First-principles data

r²SCAN+rVV10 predicts that the rubidium mercury iodide Rb2Hg3I8 (Cm) has a theoretical least direct gap with spin-orbit coupling of 1.80 eV.
Experimentally, Ta2O5 (Amm2) has a band gap of 4.0 eV (powder, diffuse reflectance). r²SCAN+rVV10 gives Ta2O5 (tantala) (C2/m) a theoretical least direct gap with spin-orbit coupling of 3.41 eV.
r²SCAN+rVV10 gives the potassium thallium gallium iodide K2Tl3GaI6 (C2/m) a theoretical least direct gap with spin-orbit coupling of 2.40 eV.
r²SCAN gives CdAlIO6 (P-31c) a theoretical least direct gap with spin-orbit coupling of 2.91 eV.
r²SCAN predicts that the lead bismuth aluminum sulfide Pb2BiAlS5 (Cmc21) has a theoretical least direct gap with spin-orbit coupling of 1.34 eV.
r²SCAN+rVV10 predicts that Sb3SeBr4Cl3 (P3m1) has a theoretical least direct gap with spin-orbit coupling of 2.20 eV.
r²SCAN+rVV10 predicts that LiTl2SbS4 (I-4) has a theoretical least direct gap with spin-orbit coupling of 2.08 eV.
r²SCAN+rVV10 gives Cs3Ca2I2Br5 (I4/mmm) a theoretical least direct gap with spin-orbit coupling of 4.55 eV.
r²SCAN+rVV10 gives the sodium tin phosphide NaSnP (P3m1) a theoretical least direct gap with spin-orbit coupling of 1.72 eV.
r²SCAN gives Ac3ScP2N6 (P-3m1) a theoretical least direct gap with spin-orbit coupling of 1.52 eV.
r²SCAN predicts that Hg3O2(SO4) (mercuric subsulfate) (P31) has a theoretical least direct gap with spin-orbit coupling of 1.25 eV.
r²SCAN+rVV10 gives BiTiO3Cl (C2/m) a theoretical least direct gap with spin-orbit coupling of 2.90 eV.